La4GeAsSe2 in Imma (ordered, space group Imma, 46% unlike pairs) was studied in vdW-DF-cx (remark: doubtful: it includes the strain energy of another functional's geometry), where its energy relative to the P2/m order equals 0.074 meV/atom.

Within DFT-PBEsol, Ge3PbC4 in Pm is found to have a formation energy of 0.88 eV/atom.

Within DFT-r2SCAN, Rb2CuNiF6 in Fm-3m is found to have a net magnetic moment of 0.21 μB/atom.

Within DFT-r2SCAN, Hf8Ru3Au in P4/mmm is found to have a formation energy of -0.49 eV/atom.

PtCuO4 in I41md was studied in DFT-HSE06 (remark: doubtful), where its volume equals 10.2 Å³/atom.

Within DFT-r2SCAN, Cu2HfTe3 in C2/m (-1.2% strain applied along the [100] axis) is found to have an energy relative to the unstrained cell of 0.941 meV/atom and a uniaxial stress, positive in tension of -0.963 GPa.

Within PET-OMAD-S (machine-learned potential), Ge7Si2C3 in P3m1 is found to have an elastic constant C44 of 43.04 GPa, a Poisson's ratio (Hill average) of 0.302, a Vickers hardness (empirical estimate) of 6.934 GPa, a longitudinal speed of sound in a polycrystal of 5.611 km/s, a transverse speed of sound in a polycrystal of 2.991 km/s and an elastic Debye temperature of 393.2 K.

Within DFT (LDA), La2Pt3In3 in Amm2 is found to have a density of states within about 0.2 eV of the Fermi level of 0.477 states/eV per atom.

C30H12O4 in P-1 (at 6 GPa) was studied in rVV10, where its longest distance from C to its first shell of neighbours equals 1.447 Å and its change in volume equals -16.70 %.

Within DFT-PBEsol, KSmO2 in R-3m (+0.75% strain applied along the [11-20] axis) is found to have a volume of 16.6 Å³/atom.

LiZnBN2 in I-4m2 was studied in DFT-PBEsol, where its bulk modulus equals 99 GPa.

Within DFT-r2SCAN, Mn2Pd2Ni3 in C2/m is found to have a net magnetic moment of 1.50 μB/atom.

Within DFT-HSE06, CoIr2Pd3 in R32 (remark: doubtful: the cell isn't fully relaxed) is found to have a density of states within about 0.2 eV of the Fermi level of 0.622 states/eV per atom, a spin polarisation near the Fermi level of -47.37 % and a largest spin moment on one atom of 2.392 μB.

LuFeNSe in P4/mmm was studied in DFT-r2SCAN (remark: not the ground state), where its density equals 8.351 g/cm³, its mean distance to the nearest neighbour equals 2.407 Å, its lattice constant a equals 3.404 Å, its lattice constant c equals 5.558 Å and its mean distance from the Se site to its 6 nearest neighbours equals 2.531 Å.

CsCl-type PdAl was studied in DFT-HSE06, where its volume equals 14.2 Å³/atom.

Within SevenNet-0 (machine-learned potential), Y3Pd2Mg in P4/mmm is found to have a lowest optical phonon at the zone centre (negative if imaginary) of 52.23 cm⁻¹.

Bi2AlS4I in C2/m was studied in PET-MAD-S 1.6 (machine-learned potential), where its bulk modulus equals 34 GPa.

Ta2Mn3Al in Cmmm was studied in PET-OMat-S (machine-learned potential), where its shear modulus (Hill average) equals 94.85 GPa, its Young's modulus (Hill average) equals 243.3 GPa, its Poisson's ratio (Hill average) equals 0.282, its longitudinal speed of sound in a polycrystal equals 5.316 km/s, its transverse speed of sound in a polycrystal equals 2.927 km/s and its elastic Debye temperature equals 404.5 K.

Within DFT-PBEsol, Ti2Ir in I4/mcm (in the Zr2Ir lattice) is found to have a density of states within about 0.2 eV of the Fermi level of 1.317 states/eV per atom.

Within DFT-PBEsol, Na5CuN2 in I4/mmm (at 2 GPa) is found to have a density of states within about 0.2 eV of the Fermi level of 0.397 states/eV per atom.

Al3B3Sb4As2 in P3m1 ((0001) in-plane biaxial strain of -2.4%, no out-of-plane cell relaxation) was studied in DFT-HSE06, where its calculated band gap equals 0.00 eV.

Within PET-MAD-S 1.6+D3(BJ) (machine-learned potential), C2H6Hg in P21/c is found to have a volume of 10.6 Å³/atom.

Within DFT-HSE06, Pb4Sn2Se5Te in P3m1 (pressure: 2 GPa) is found to have a calculated band gap of 0.34 eV.

Within PET-OMat-S (machine-learned potential), TiTaAl6 in C2/m (remark: without LO-TO splitting) is found to have a highest zone-center phonon frequency of 342 cm-1.

MnPd2Al4 in R-3m (in the MnNi2Al4 lattice) was studied in HISS, where its density of states within about 0.2 eV of the Fermi level equals 0.187 states/eV per atom, its spin polarisation near the Fermi level equals 34.91 % and its largest spin moment on one atom equals 3.817 μB.

Within PET-OMAD-S (machine-learned potential), Nb3CAs in Cmcm is found to have a formation energy of -0.67 eV/atom.

Within DFT (LDA), FeSn2 in Fddd is found to have a density of states within about 0.4 eV of the Fermi level of 0.742 states/eV per atom, a spin polarisation near the Fermi level of -28.91 % and a largest spin moment on one atom of 2.104 μB. Measurements on FeSn2 (tetragonal, I4/mcm) find an ordered moment of 1.6 μB (for Fe, neutron diffraction).

Within HSE06+D3, Bi2Te3 in P-3m1 (+2% biaxial strain in the (0001) plane) is found to have a volume of 36.4 Å³/atom. Measurements on unstrained Bi2Te3 (R-3m) find a volume of 33.95 Å³/atom (diffraction).

Within PET-MAD-S 1.6+D3(BJ) (machine-learned potential), In3AlP3As in P3m1 ((0001) plane strained biaxially by -2.25%) is found to have a volume of 23.8 Å³/atom.

Within PET-MAD-S 1.6 (machine-learned potential), InGa4AlP6 in Pmm2 is found to have a formation energy of -0.52 eV/atom.

Within PET-OMat-S (machine-learned potential), MoRu4Cu in I422 (remark: without LO-TO splitting) is found to have a highest zone-center phonon frequency of 337 cm-1.

indium metal in I4/mmm (+3% strain applied along the [001] axis) was studied in TM, where its density of states within about 0.2 eV of the Fermi level equals 0.414 states/eV per atom and its mean Fermi velocity equals 16.17 10⁵ m/s.